Computed values

Q: What does DFT-PBE give for YSc2GaN4 (P4mm)?
A: The average electron effective mass is 0.46 mₑ.

Q: What does PW91 give for GaInO3 (R3c) (biaxially strained by -1.5% in the (11-20) plane)?
A: The average electron effective mass is 0.16 mₑ.

Q: What does DFT-PBE give for Sc2AlN3 (C2/m) (-3% uniaxial strain along [100])?
A: The average electron effective mass is 0.27 mₑ.

Task: estimate the PBE+D3 result for Br6Cs2PbZn (I4/m).
Answer: average electron effective mass 0.28 mₑ

Task: estimate the DFT-PBEsol result for O4SnW (Pnna) (biaxially strained by -1.2% in the (010) plane).
Answer: average electron effective mass 1.16 mₑ

Task: estimate the rSCAN result for zinc blende TeZn.
Answer: average electron effective mass 0.11 mₑ
Experiment gives TeZn (F-43m) an electron mass of 0.13 m_e.

Task: estimate the DFT-PBE result for ordered Ta1.5Nb0.5O5 (Pmm2).
Answer: average electron effective mass 0.59 mₑ

Q: What does GFN1-xTB (tight binding) give for ordered Mo0.5W0.5Se2 (P-3m1) (ε_[11-20] = -1.2%, uniaxial) (remark: doubtful)?
A: The average electron effective mass is 1.07 mₑ.

Task: estimate the PBE+D3 result for Zn2STe (R3m) (-1.6% biaxial strain in the (0001) plane) (remark: doubtful: the gap is so narrow that the bands may be inverted).
Answer: average electron effective mass 0.09 mₑ

Q: What does DFT-PBEsol give for Ge6Si5Sn (Pmm2) (ε_[010] = -1.5%, uniaxial) (remark: doubtful: the gap is so narrow that the bands may be inverted)?
A: The average electron effective mass is 0.27 mₑ.

Q: What does DFT-PBE give for ordered Cd0.8Mg0.2Te (Imm2)?
A: The average electron effective mass is 0.08 mₑ.

Q: What does DFT-PBEsol give for HfO6Sr2Ti (I4/m) (remark: doubtful)?
A: The average electron effective mass is 0.79 mₑ.

Q: What does DFT (LDA) give for O2Ti(B) (C2/m) (+3% biaxial strain parallel to (001), zero out-of-plane strain) (remark: doubtful)?
A: The average electron effective mass is 2.46 mₑ.
In the lab, unstrained TiO2 (anatase, I41/amd) shows an electron mass of 1 m_e (smallest effective mass, slightly oxygen-deficient).

Task: estimate the WC result for Ba3MgNb2O9 (P-3m1) (5 GPa).
Answer: average electron effective mass 0.69 mₑ

Task: estimate the DFT-PBE result for Ge2N8SiSn3 (Pm) (+1.5% axial strain along [100] at fixed cross-section).
Answer: average electron effective mass 0.19 mₑ

Task: estimate the DFT-PBEsol result for Na2O3Si (Cmc21).
Answer: average electron effective mass 0.46 mₑ

Q: What does rVV10 give for ordered GeS0.5Se0.5 (Pmn21) (remark: doubtful)?
A: The average electron effective mass is 0.33 mₑ.

Task: estimate the DFT-r2SCAN result for In3Ru (P42/mnm).
Answer: average electron effective mass 0.67 mₑ

Q: What does DFT-r2SCAN give for AlBN3Sc (P3m1) (remark: doubtful)?
A: The average electron effective mass is 2.22 mₑ.

Task: estimate the DFT-PBE result for Al3AsPSb (Cm).
Answer: average electron effective mass 0.14 mₑ

Task: estimate the r2SCAN+rVV10 result for beta-SSn.
Answer: average electron effective mass 0.20 mₑ
Measurements on SSn (orthorhombic, Pnma) find an electron mass of 0.45 m_e (density-of-states).

Q: What does DFT-PBE give for a sheet of ordered GaSe0.5S0.5 (uniaxial Δa/a0 = +2% at fixed transverse dimensions, with a the shortest lattice vector)?
A: The average electron effective mass is 0.19 mₑ.

Q: What does DFT-r2SCAN give for SSeW (P-6m2) (biaxially strained by +1% in the (0001) plane)?
A: The average electron effective mass is 0.43 mₑ.

Q: What does DFT (LDA) give for ordered Ge0.375Si0.625 (Cm) (+3% axial strain along [100] at fixed cross-section) (remark: doubtful: the gap is so narrow that the bands may be inverted)?
A: The average electron effective mass is 0.25 mₑ.

Task: estimate the DFT-PBE result for LaO6Pb2Ta (R-3).
Answer: average electron effective mass 0.47 mₑ

Q: What does DFT-PBEsol give for Al3O7Ta (Cmmm)?
A: The average electron effective mass is 0.32 mₑ.

Q: What does DFT-PBEsol give for O6PbSrTi2 (P4/mmm) (with the lattice vectors of SrPbSn2O6) (remark: doubtful)?
A: The average electron effective mass is 0.68 mₑ.

Task: estimate the DFT-PBE result for B2O6PbSi (R-3).
Answer: average electron effective mass 1.40 mₑ

Q: What does revTPSS give for Hf2Li2O5 (P4/mmm)?
A: The average electron effective mass is 0.49 mₑ.

Q: What does DFT-PBEsol give for cubic O3PbTi (Pm-3m) (remark: doubtful)?
A: The average electron effective mass is 0.65 mₑ.

Task: estimate the DFT-r2SCAN result for LaLuO7Si2 (C2).
Answer: average electron effective mass 0.56 mₑ

Task: estimate the PBE+D3(BJ) result for ordered Sn0.5Si0.5O2 (F222) (biaxially strained by -1% in the (001) plane).
Answer: average electron effective mass 0.61 mₑ